At the r²SCAN level, trigonal Al₂GaIn₃P₆ (space group #156) shows an electron band mass of 0.16 m_0.
At the GGA-PBEsol level, hexagonal AlAuLa (space group #189) (at the lattice parameters of LaNiAl) (remark: doubtful) shows a D(E) averaged from about 0.2 eV below to about 0.2 eV above E_F of 0.351 states/eV per atom.
At the r²SCAN level, Ba2Cu2HfS5 (space group C2/m) shows a volume of 22.2 A^3/atom.
At the PET-OMAD-S (machine-learned potential) level, trigonal Ga₅InSb₆ (space group #156) shows a minimum optical phonon frequency ω_min at the Γ point (imaginary modes negative) of 25.17 cm⁻¹.
At the r²SCAN level, chalcopyrite BeGeAs₂ shows an E_f of -0.25 eV atom⁻¹.
At the HSE level, Sr2Pd3 (space group Immm) shows a volume of 23.7 A^3/atom.
According to r²SCAN+D3(BJ), monoclinic NS (space group #14) (under 6 GPa) (remark: doubtful: a label or description may not fit the structure that was computed) has a calculated electronic band gap of 1.47 eV.
According to r²SCAN, CaS2 (space group Immm) (on the lattice of BaS2) has a calculated minimum direct band gap of 2.201 eV.
According to PBEsol+DMFT, orthorhombic CoHf₂N (space group #63) has a highest long-lived on-site d-electron moment in the paramagnetic (PM) phase of 0.288 Bohr magnetons, a largest instantaneous d-electron local moment of 1.456 Bohr magnetons and a ratio of the quasiparticle effective mass to the band mass of 1.292.
According to r²SCAN+D3(BJ), Li2S (space group Pnma) (-1.5% biaxial strain in the (100) plane) (remark: without LO-TO splitting) has a highest optical phonon frequency at Γ of 509 cm⁻¹. As measured, unstrained Li2S (Fm-3m) has a highest zone-centre phonon of 373 cm⁻¹ (powder, Raman spectroscopy).
According to PET-MAD-S 1.6 (machine-learned potential), 9R perovskite BaSiO₃ (-3% strain applied along the [1-100] axis) has a volume of 11.7 A^3/atom.
At the HSE level, monoclinic Ga₂CuLiSe₂S₂ (space group #5) (biaxial ε_∥ = -1.2%, (010) plane) shows an a of 7.746 Å, a cell length b of 10.90 Å, a unit-cell parameter c of 5.463 Å, a density of 4.325 g/cc, an average nearest-neighbor distance ⟨d_NN⟩ of 2.340 Å and a smallest first-neighbour distance of gallium of 2.302 Å.
According to GGA-PBEsol, Y4Ag3AuTe2 (space group Imm2) has a density of 7.347 g/cc, an average nearest-neighbor distance ⟨d_NN⟩ of 2.917 Å, an a of 4.516 Å, a cell length b of 14.46 Å, a unit-cell parameter c of 7.832 Å and an average bond length from Ag to its 3 closest atoms of 2.602 Å.
At the OFR2 level, orthorhombic NbW₂ (space group #65) shows a D(E) averaged from about 0.2 eV below to about 0.2 eV above E_F of 0.441 states/eV per atom.
According to GGA-PBEsol, orthorhombic Sn₂Cs₂Cl₅I (space group #38) (biaxially strained by +2% in the (001) plane, cell otherwise fixed) has a minimum optical phonon frequency ω_min at the Γ point (imaginary modes negative) of -72.03 cm⁻¹.
According to r²SCAN, hexagonal Y₂NS (space group #194) has an E_f of -2.11 eV atom⁻¹.
At the GGA-PBEsol level, cubic CaF₂ (space group #225) (remark: without LO-TO splitting) shows a highest optical phonon frequency at Γ of 320 cm⁻¹. Experiment gives it a highest zone-centre phonon of 323 cm⁻¹ (fluorite, single crystal, 300 K, Raman spectroscopy).
According to GGA-PBEsol, tetragonal V₂ScMgN (space group #123) has an E_f of -0.54 eV atom⁻¹.
At the HSEsol level, Cs2RbTlPd2S4 (space group Cm) shows an electron band mass of 1.17 m_0.
At the PBEsol+DMFT level, tetragonal NbTaTi (space group #107) shows a highest long-lived on-site d-electron moment in the paramagnetic (PM) phase of 0.242 Bohr magnetons, a largest instantaneous d-electron local moment of 1.748 Bohr magnetons and a ratio of the quasiparticle effective mass to the band mass of 1.124.
According to GFN1-xTB (tight binding), orthorhombic Al₂GaP₃ (space group #44) (+2% strain applied along the [100] axis) has a strain energy of 2.601 meV per atom and a uniaxial normal stress (compression negative) of 1.915 GPa.
According to r²SCAN, orthorhombic Au₂InAg (space group #25) has a D(E) averaged from about 0.2 eV below to about 0.2 eV above E_F of 0.317 states/eV per atom and a ⟨v_F⟩ of 10.43 10⁵ m/s.
At the HSE level, hexagonal Ag₂B (space group #194) shows a D(E) averaged from about 0.2 eV below to about 0.2 eV above E_F of 0.343 states/eV per atom.
According to HSE, tetragonal CuTiHf (space group #123) (remark: doubtful: the average over energy may be far from the value at the Fermi level itself, and can even change the other way) has a D(E) averaged from about 0.2 eV below to about 0.2 eV above E_F of 0.371 states/eV per atom.
According to PBEsol+D3, fluorite CdF2 (space group Fm-3m) (-2.25% uniaxial strain along [111]) has a strain energy of 1.717 meV per atom and a uniaxial normal stress (compression negative) of -1.917 GPa.
At the r²SCAN level, rhombohedral Bi₂Zn₃Sr₃AsH₃ (space group #146) shows a calculated electronic band gap of 1.17 eV.
According to WC, cubic SnRh₇ (space group #225) has a volume of 14.4 A^3/atom.
According to HSE, ZnTl2Se4 (space group I-4) (on the lattice of ZnIn2Se4) has a calculated minimum direct band gap of 1.037 eV.
According to LDA, trigonal B₄N₂PAs (space group #156) has a volume of 9.0 A^3/atom.
At the HSE06+BSE level, rhombohedral COTe (space group #160) shows a ground-state direct-exciton binding energy of 2.633 eV and a lowest bright exciton energy of 3.352 eV.
At the HSE level, In4AsBi3 (space group P-43m) shows an E_f of -0.11 eV atom⁻¹.
At the GGA-PBEsol level, cubic HfCo₂Sc (space group #225) shows an E_f of -0.40 eV atom⁻¹.